First-principles data

At the DFT-r2SCAN level, RbBS8 (C2) shows a volume per atom of 26 Å3/atom.

At the r2SCAN+rVV10 level, tetragonal Cs6OS2 (I4/m) shows a volume per atom of 36 Å3/atom.

According to DFT-HSE06, orthorhombic Cu3Ga3Se4S2 (C222) has a volume per atom of 21 Å3/atom.

At the DFT-r2SCAN level, BaMg3In (I4mm) shows a volume per atom of 31 Å3/atom.

At the DFT-r2SCAN level, hexagonal Ta4Cu3 (P6/mmm) shows a volume per atom of 15 Å3/atom.

According to DFT-r2SCAN, monoclinic CaReH8 (Cm) has a volume per atom of 8 Å3/atom.

According to r2SCAN+rVV10, orthorhombic Na2SiP2 (Ibam) has a volume per atom of 21 Å3/atom.

At the DFT-PBEsol level, rhombohedral Li3PtSi (R3m) shows a volume per atom of 14 Å3/atom.

According to DFT-HSE06, CaCN2 (R-3m) has a volume per atom of 15 Å3/atom. In the lab, CaCN2 (R-3m) shows a volume of 14.54 Å³/atom (diffraction).

According to r2SCAN+D4, rhombohedral Bi2PoSe2 (R-3m) has a volume per atom of 32 Å3/atom.

According to rev-vdW-DF2, rhombohedral Sr2N (R-3m) has a volume per atom of 29 Å3/atom.

At the r2SCAN+rVV10 level, trigonal NaPaKr2Cl6 (P-3m1) shows a volume per atom of 33 Å3/atom.

According to DFT-r2SCAN, trigonal Ti2Mo2SnC3 (P3m1) has a volume per atom of 12 Å3/atom.

At the DFT-r2SCAN level, orthorhombic YbNiC2 (Amm2) shows a volume per atom of 12 Å3/atom.

According to DFT-HSE06, orthorhombic BaPbZr2O6 (Amm2) has a volume per atom of 15 Å3/atom.

According to r2SCAN+rVV10, monoclinic VO2(OH) (Cc) has a volume per atom of 10 Å3/atom.

At the DFT-r2SCAN level, hexagonal YAuSn (P63mc) (spin-unpolarized) shows a volume per atom of 24 Å3/atom. Experiment gives YAuSn (P63mc) a volume of 22.87 Å³/atom (diffraction).

According to r2SCAN+rVV10, orthorhombic Cs4Au2BiP (Amm2) has a volume per atom of 38 Å3/atom.

According to DFT-r2SCAN, BaIn2O4 (Fd-3m) has a volume per atom of 16 Å3/atom. When BaIn2O4 (P21/c) is measured, the volume is 14.68 Å³/atom (diffraction).

According to r2SCAN+rVV10, CsTaSeF4 (P4) has a volume per atom of 22 Å3/atom.

At the r2SCAN+rVV10 level, BiBrCl2 (Pnma) shows a volume per atom of 28 Å3/atom.

At the DFT-r2SCAN level, monoclinic LuCo3O6 (C2/m) shows a volume per atom of 10 Å3/atom.

According to r2SCAN+rVV10, orthorhombic BaTl4As2 (Cmmm) has a volume per atom of 30 Å3/atom.

At the DFT-r2SCAN level, NaCa2BiH2 (Cmcm) shows a volume per atom of 22 Å3/atom.